Computed values

formula; symmetry; theory; cell volume per atom [Å^3/atom]; experimental value
FeB-type zirconium monogermanide; -; r²SCAN; 18.8; -
zinc molybdate (ZnMoO₄); P2/c, monoclinic; HSE; 11.0; ZnMoO4 (P-1): volume 14.27 Å³/atom (diffraction)
holmium(III) telluride (Ho₂Te₃); Fddd, orthorhombic; r²SCAN+rVV10; 33.8; -
La1 O2 Sm1 Te1; P3m1, trigonal; HSE; 21.3; -
YbFe3NiSb12; R-3; r²SCAN; 25.1; -
Ac3 Bi4 Cu3; I-43d, cubic; r²SCAN; 27.6; -
Ni1 O3 V1; P-1, triclinic; r²SCAN+U; 9.8; -
Hg1 Sn8; Pmm2, orthorhombic; r²SCAN+rVV10; 33.4; -
HfZr7O12S4; P21; r²SCAN; 12.8; -
B1 Os3 Pa1; Pm-3m, cubic; r²SCAN; 14.9; -
Mg1 Mn1 O2; R-3m, rhombohedral; r²SCAN+U; 10.2; -
antiperovskite tetracobalt nitride; -; r²SCAN; 10.2; -
As1 Ba1 Ce1 P1; F-43m, cubic; r²SCAN+rVV10; 29.7; -
Na1 Nb1 O5 Si1; Pna2₁, orthorhombic; r²SCAN; 14.1; -
Bi5V3O15; P1; r²SCAN+U; 14.0; -
B4 Pt1 V4; Immm, orthorhombic; r²SCAN; 9.7; -
In9 Ni4 Sm11; Cmmm, orthorhombic; r²SCAN+rVV10; 24.4; -
Cu1 Ni6 O8; Fm-3m, cubic; r²SCAN; 9.4; -
Li4H; R-3m; r²SCAN; 15.2; -
In4 Na1; I4/mmm, tetragonal; r²SCAN; 28.5; -
Tb2Rh5P2; P4/mmm; r²SCAN; 16.1; -
Nb2 Ni1 Se6; P-3m1, trigonal; r²SCAN+rVV10; 21.0; -
As3 Hg4 P5; P1, triclinic; r²SCAN+rVV10; 23.4; -
Ac4 Bi2 O3; P4₂/nnm, tetragonal; r²SCAN+rVV10; 27.6; -
C2 Ta1 Ti1; R-3m, rhombohedral; r²SCAN; 10.7; -
NdScTe6; Pmmn; r²SCAN+rVV10; 29.8; -
Ir1 Re9; Amm2, orthorhombic; r²SCAN; 14.6; -
Cu1 Mo1 O6 Ta1; P2₁, monoclinic; r²SCAN; 11.8; -
AlTi₄N₃ MAX phase; -; GGA-PBEsol; 11.1; volume 11.33 Å³/atom (diffraction)
Ba6 Gd2 O18 Os3; C2/m, monoclinic; r²SCAN; 14.8; -
Be3ScO3F3; R3; r²SCAN; 9.3; -
Ba2 Ni1 O6 Te1; Fm-3m, cubic; r²SCAN+U; 13.4; Ba2 Ni1 O6 Te1 (R-3m): volume 13.87 Å³/atom (diffraction)